La3AsOS2 (C2/m) by r²SCAN → density 5.369 g/cm³, average nearest-neighbor distance ⟨d_NN⟩ 2.696 Å, lattice parameter along the a axis 20.28 Å, unit-cell parameter b 4.215 Å, c 8.486 Å, cell angle beta (conventional cell) 102.8 °
2H-copper gallium oxide (#194), +2% uniaxial strain along [0001] by GW (G0W0 from PBEsol) → calculated direct gap E_g,dir 2.809 eV [observed: unstrained CuGaO2 (Pna21): band gap 1.47 eV (powder, diffuse reflectance absorption edge)]
Ga2Pt4TaSc (#187), at 9 GPa by r²SCAN → relative volume change -4.105 %
InCsTe (#63) by optB88-vdW (remark: doubtful: it includes the strain energy of another functional's geometry) → formation energy from the elements -0.74 eV per atom
AlMo3C2 MAX phase, on the lattice of Mo3GaC2 by HSE → C33 395.1 GPa, C44 124.3 GPa, Voigt-Reuss-Hill Poisson ratio ν_VRH 0.292, aggregate compressional wave velocity V_P 7.244 km/s, aggregate shear-wave velocity V_S 3.925 km/s, Debye temperature derived from elastic moduli 566.7 K
AlCo4Ti3 (#123) by LDA (VWN) → net magnetic moment μ 0.20 Bohr magnetons per atom
XeC2O4F2 (C2/m), at 1.5 GPa by SCAN+rVV10 → conduction-band effective mass 2.13 mₑ
In3AuCo2Ni4 (#6), -0.75% biaxial strain in the (001) plane by r²SCAN → density of states within about 0.2 eV of the Fermi energy 0.596 states/eV per atom, spin polarization near the Fermi level -28.54 %, largest atomic spin magnetic moment 2.058 Bohr magnetons
CH8N4O4Se (#2) by optB88-vdW → calculated direct gap E_g,dir 4.346 eV
PdTa2Sb3 (#115) by r²SCAN → C33 243.3 GPa, C44 55.42 GPa, Voigt-Reuss-Hill Poisson ratio ν_VRH 0.313, aggregate compressional wave velocity V_P 4.420 km/s, aggregate shear-wave velocity V_S 2.304 km/s, Debye temperature derived from elastic moduli 281.0 K
GaZnCuSe3 (#9) by GGA-PBEsol → formation energy from the elements -0.52 eV per atom
CdSbO2Cl (#12) by MACE-MPA-0 (machine-learned potential) (remark: without LO-TO splitting) → highest Γ-point phonon frequency 562 cm-1
Zn2MgO3 (#164), -0.8% biaxial strain in the (0001) plane by HSE → atomic volume 9.5 Å3/atom
ZrLiNO (#59) by HSE → calculated direct gap E_g,dir 2.936 eV
In7AlP8 (Amm2) by GGA-PBEsol → formation energy from the elements -0.25 eV per atom
W4NbTa (#12) by GGA-PBEsol → atomic volume 16.2 Å3/atom
MoLaN3 (#11), +2% biaxial strain in the (001) plane by HSE → calculated direct gap E_g,dir 2.442 eV
Ag3RhBa4 (#166) by DFT-LDA → density of states within about 0.2 eV of the Fermi energy 0.575 states/eV per atom
AlScY2N4 (#12) by GGA-PBEsol → Debye temperature derived from elastic moduli 672.6 K
MnNi5 (Cmmm) by DFT-LDA (remark: doubtful: it includes the strain energy of another functional's geometry) → formation energy from the elements 0.00 eV per atom
Hf4CO (#47) by r²SCAN → formation energy from the elements -1.30 eV per atom
Sn3Zr2SSe9 (P3m1) by PET-OMat-S+D3(BJ) (machine-learned potential) → minimum optical phonon frequency ω_min at the Γ point (imaginary modes negative) 14.42 cm-1
2H-CuScO2, +1.5% uniaxial strain along [0001], other dimensions held by r²SCAN → conduction-band effective mass 1.09 mₑ
C4H2N4S4 (C2/c), at 4.5 GPa by r²SCAN+D3(BJ)-ATM → conduction-band effective mass 2.33 mₑ
CuAg7 (#12) by EAM (force field) → minimum optical phonon frequency ω_min at the Γ point (imaginary modes negative) 54.45 cm-1
PtCo2Pd (P3m1), on the lattice of FeCo2Pd by GGA-PBEsol → density of states within about 0.2 eV of the Fermi energy 0.806 states/eV per atom, average band velocity magnitude at E_F 4.062 10⁵ m/s, spin polarization near the Fermi level -45.68 %, largest atomic spin magnetic moment 1.748 Bohr magnetons, μ_orb of the most magnetic element 0.080 Bohr magnetons
Al2Fe3Ti (#123), -1.2% biaxial strain in the (001) plane by PBEsol+SOC → net magnetic moment μ 0.21 Bohr magnetons per atom
Ge4SnSTe4 (#166) by PET-OMAD-S (machine-learned potential) → minimum optical phonon frequency ω_min at the Γ point (imaginary modes negative) -83.28 cm-1
In3RhIr2Zr3 (#189) by r²SCAN+SOC → formation energy from the elements -0.76 eV per atom
AlZn7Eu2 (#115) by GGA-PBEsol → net magnetic moment μ 1.38 Bohr magnetons per atom
Pt6Ba2Si (#12) by GGA-PBEsol → incompressibility 135 GPa
C10H12Br2CuN4O2 (P-1), at 4 GPa by PET-OMat-S+D3(BJ) (machine-learned potential) → atomic volume 8.8 Å3/atom [observed: C10H12Br2CuN4O2 (P-1) at ambient pressure: volume 10.84 Å³/atom (123 K, diffraction)]